{"formula": "trigonal GeTiO4", "sg": "No. 164", "case": "P-3m1 order with 62% unlike pairs", "xc": "PBEsol", "volume [Å³/atom]": 23}
{"formula": "K2Sb2HfS6", "sg": "P-3", "xc": "PBE", "calculated band gap [eV]": 1.8}
{"formula": "monoclinic Pt4MoNbSi6", "sg": "No. 6", "case": "-0.5% uniaxial strain along [010]", "xc": "PBE", "density of states within about 0.4 eV of the Fermi level [states/eV per atom]": 0.231, "energy relative to the unstrained cell [meV/atom]": 0.233, "uniaxial stress, positive in tension [GPa]": -0.972}
{"formula": "orthorhombic GeSiCSn", "sg": "No. 25", "xc": "rev-vdW-DF2", "density of states within about 0.2 eV of the Fermi level [states/eV per atom]": 0.259, "mean Fermi velocity [10⁵ m/s]": 8.726}
{"formula": "Mn3Pt3Ni2", "sg": "P4mm", "xc": "SevenNet-0 (machine-learned potential)", "remark": "not the ground state", "volume [Å³/atom]": 14}
{"formula": "rhombohedral Cu2LaSi", "sg": "No. 166", "xc": "SCAN", "density of states within about 0.2 eV of the Fermi level [states/eV per atom]": 0.547, "mean Fermi velocity [10⁵ m/s]": 4.994}
{"formula": "orthorhombic CdMgHF3", "sg": "No. 63", "case": "+1.5% biaxial strain in the (001) plane, other dimensions held", "xc": "HSE06+D3(BJ)", "calculated band gap [eV]": 5.9}
{"formula": "GaAlIn4S6", "case": "free-standing 2D crystal", "xc": "PBEsol", "remark": "doubtful", "electron affinity [eV]": 4.3}
{"formula": "orthorhombic GeSi2N4", "sg": "No. 74", "case": "-1.2% uniaxial strain along [100]", "xc": "PBEsol", "energy relative to the unstrained cell [meV/atom]": 2.304, "uniaxial stress, positive in tension [GPa]": -6.789}
{"formula": "cubic BP (boron phosphide)", "sg": "No. 225", "expt.": "BP (F-43m): volume 11.68 Å³/atom (diffraction)", "xc": "SevenNet-l3i5 (machine-learned potential)", "volume [Å³/atom]": 11}
{"formula": "Hg3As2", "sg": "Pn-3m", "xc": "r²SCAN", "density of states within about 0.2 eV of the Fermi level [states/eV per atom]": 0.459}
{"formula": "monoclinic Ga4ZnNi", "sg": "No. 12", "case": "-2.25% biaxial strain in the (001) plane, other dimensions held", "xc": "LDA", "density of states within about 0.2 eV of the Fermi level [states/eV per atom]": 0.308}
{"formula": "hexagonal ZnTi4GeC2", "sg": "No. 187", "case": "+1% biaxial strain in the (10-10) plane", "xc": "PBE", "density of states within about 0.2 eV of the Fermi level [states/eV per atom]": 0.495, "energy relative to the unstrained cell [meV/atom]": 2.263, "mean in-plane stress, positive in tension [GPa]": 2.915}
{"formula": "Cu3In4", "sg": "I4/mmm", "xc": "r²SCAN", "formation energy [eV/atom]": 0.1}
{"formula": "rhombohedral AlInCd3O6", "sg": "No. 160", "xc": "SevenNet-l3i5 (machine-learned potential)", "volume [Å³/atom]": 15}
{"formula": "TiSSe", "sg": "P3m1", "xc": "r²SCAN", "density of states within about 0.2 eV of the Fermi level [states/eV per atom]": 0.177, "mean Fermi velocity [10⁵ m/s]": 3.572}